optB86b-vdW run on HfTi2Cr2N5 (R3m) finished: DOS near EF (about ±0.2 eV) = 0.367 states/eV per atom, spin polarization P close to the Fermi level = -0.51 %, highest spin moment of any atom = 2.561 μB
r2SCAN+D3(BJ) run on HfTaS2Se2 (C2/m) finished: mean atomic volume = 22.2 A^3/atom
DFT (r2SCAN) run on CaAg6Ge2 (P4/mmm), +2% biaxial strain in the (001) plane finished: lattice constant a = 4.439 Å, c-axis length = 8.863 Å, theoretical density = 7.917 g/cm^3, mean NN distance = 2.717 Å, shortest Ag–X distance (X in the first shell) = 2.626 Å, d_max from Ag to its first coordination shell = 3.221 Å
LC-ωPBE run on spinel lithium orthomolybdate finished: calculated smallest direct gap = 11.23 eV
DFT (r2SCAN) run on SiGe4C3 (I-42m), +1.5% biaxial strain in the (100) plane finished: calculated smallest direct gap = 0.500 eV
hybrid DFT (HSE06) run on Ga2AlN2Sb (P3m1) finished: DOS near EF (about ±0.2 eV) = 0.128 states/eV per atom
DFT (r2SCAN) run on NbMoW2Ru4Co8 (I4mm), at 5 GPa finished: lattice constant a = 5.184 Å, c-axis length = 14.50 Å, theoretical density = 12.21 g/cm^3, mean NN distance = 2.524 Å, shortest Nb–X distance (X in the first shell) = 2.536 Å, d_max from Nb to its first coordination shell = 2.674 Å
DFT (r2SCAN) run on CaSnCd2O4 (Aem2) finished: CBM effective mass = 1.52 m0
DFT (PBEsol) run on TiCo4Pt (F-43m) finished: formation energy per atom = -0.28 eV per atom
DFT (r2SCAN) run on TiNbAl6 (Cmmm) finished: mean atomic volume = 15.7 A^3/atom
PET-OMat-S (machine-learned potential) run on Mn2AgAl3 (P4/mmm), -1.5% uniaxial strain along [001] finished: mean atomic volume = 14.2 A^3/atom
DFT (r2SCAN) run on SrVSbO6 (P1) finished: onset of the high-absorption region (α ≥ 10/μm) = 2.773 eV, reflectivity at 589 nm = 17.28 %, 589 nm refractive index = 2.421, imaginary refractive index (589 nm) = 0.049, 193 nm refractive index = 1.953
MACE-MPA-0 (machine-learned potential) run on monoclinic Ba2BiTaO6, +3% biaxial strain in the (010) plane, other dimensions held finished: strain energy = 25.60 meV per atom, avg. in-plane stress (+ = tension) = 7.730 GPa
DFT (r2SCAN) run on TaTiNb5Pd (Immm), +1.2% uniaxial strain along [100] finished: mean atomic volume = 17.4 A^3/atom
PET-OMat-S (machine-learned potential) run on CoNiAl2 (P2_1/m) finished: formation energy per atom = -0.37 eV per atom
DFT (r2SCAN) run on HfSi3S8 (C2/m) finished: CBM effective mass = 0.40 m0
DFT (r2SCAN) run on Ru2NiRhAl2 (P4mm), at 5 GPa finished: DOS near EF (about ±0.4 eV) = 0.821 states/eV per atom
TM run on Tl2SnF2Cl4 (C2/m), -1% biaxial strain in the (001) plane finished: calculated smallest direct gap = 3.517 eV
DFT (PBEsol) run on Sc2MnTiO6 (R3) finished: magnetic moment per atom = 0.50 μ_B/atom
r2SCAN+D3(BJ)-ATM run on C3H9ClSi (P2_1/m) finished: mean atomic volume = 11.0 A^3/atom; vs expt.: volume 11.72 Å³/atom (157 K, diffraction)
PBEsol0 run on SrCaZnP2 (Cmc2_1), -3% biaxial strain in the (001) plane finished: calculated Eg = 2.20 eV
DFT-LDA run on MoIrRu3Ni3 (P-4m2) finished: formation energy per atom = 0.04 eV per atom
DD-RSH-CAM run on C22H15I2O6P (P1) finished: calculated smallest direct gap = 5.194 eV
DFT (PBEsol) run on Mg5Ag6Ga (Immm) finished: Debye temperature from elastic wave velocities = 268.0 K
MACE-MPA-0 (machine-learned potential) run on Mg3MnO4 (Cmmm) (remark: not the ground state) finished: isotropic shear modulus μ (Hill approximation) = 89.52 GPa, Hill Young's modulus EH = 224.4 GPa, ν (Hill average) = 0.253, longitudinal wave velocity of the polycrystalline aggregate = 8.360 km/s, polycrystalline transverse sound velocity = 4.804 km/s, Debye temperature from elastic wave velocities = 730.9 K
DFT-LDA run on BaY2S2 (I4/mmm) finished: DOS near EF (about ±0.2 eV) = 0.828 states/eV per atom
PBEsol+DMFT run on Ag2CuAlS4 (I-4) finished: calculated Eg = 0.00 eV
PET-OMat-S (machine-learned potential) run on Ti3Ru4Ni2Al3 (P3m1) finished: mean atomic volume = 13.6 A^3/atom
DFT (r2SCAN) run on Y6MoO12 (R-3) (remark: doubtful) finished: hole effective mass mh* harmonically averaged over directions = 2.179 m0
DFT (r2SCAN) run on CoPtNi3Al3 (Amm2) finished: d_max from Al to its first coordination shell = 2.785 Å
DFT-LDA run on AuCuF6 (R-3) finished: formation energy per atom = -1.27 eV per atom
DFT (r2SCAN) run on InRuO3 (Pnma) finished: theoretical density = 7.837 g/cm^3, mean NN distance = 2.061 Å, lattice constant a = 5.405 Å, lattice constant b = 7.755 Å, c-axis length = 5.335 Å, average distance from the In site to its 8 nearest neighbors = 2.402 Å